compound  space group  functional  bulk modulus [GPa]  expt.
tetragonal NiHfY  P4/nmm  r²SCAN+rVV10  93  -
WRu4Ga3  Im-3m  r2SCAN meta-GGA  257  -
trigonal CdBi4Se7  P-3m1  r²SCAN+rVV10  37  -
triclinic V4MgO10  P-1  r²SCAN+U  74  -
monoclinic ZnTlAsO4  P2_1  r2SCAN meta-GGA  42  -
tetragonal MoGeSi  I4mm  r2SCAN meta-GGA  196  -
rhombohedral Al2Zn3SeS5  R3  r²SCAN+rVV10  56  -
tetragonal Zn2HgPd5  I4/mmm  r²SCAN+rVV10  166  -
orthorhombic Cu3Ni2Ba  Cmcm  r2SCAN meta-GGA  87  -
hexagonal HoCsO2  P6_3/mmc  r2SCAN meta-GGA  90  -
beta-Mn-type Al2Mo3C  -  r2SCAN meta-GGA  232  bulk modulus = 221.5 GPa (293 K, synchrotron powder XRD in a diamond anvil cell)
tetragonal MnSr2SbO6  I4/m  r²SCAN+U  150  -
half-Heusler RuVSb  -  r²SCAN+rVV10  181  -
orthorhombic Co6FeMn  Amm2  r2SCAN meta-GGA  191  -
orthorhombic ZnMg2Se2S  Cmc2_1  r²SCAN+rVV10  59  -
tetragonal Ce5Si3  I4/mcm  r2SCAN meta-GGA  60  -
Fe6Ga5  C2/m  r2SCAN meta-GGA  135  -
orthorhombic HgMg2S3  Cmc2_1  r2SCAN meta-GGA  59  -
hexagonal Nb2CP  P6_3/mmc  r2SCAN meta-GGA  233  -
tetragonal BiLaSr  I4/mmm  r2SCAN meta-GGA  34  -
AuInSe2  Cc  r2SCAN meta-GGA  20  -
orthorhombic SnIrLa3  Pnma  r2SCAN meta-GGA  50  -
sinhalite (MgAlO4B)  -  r2SCAN meta-GGA  170  -
cubic HgNa12  Im-3  r2SCAN meta-GGA  9  -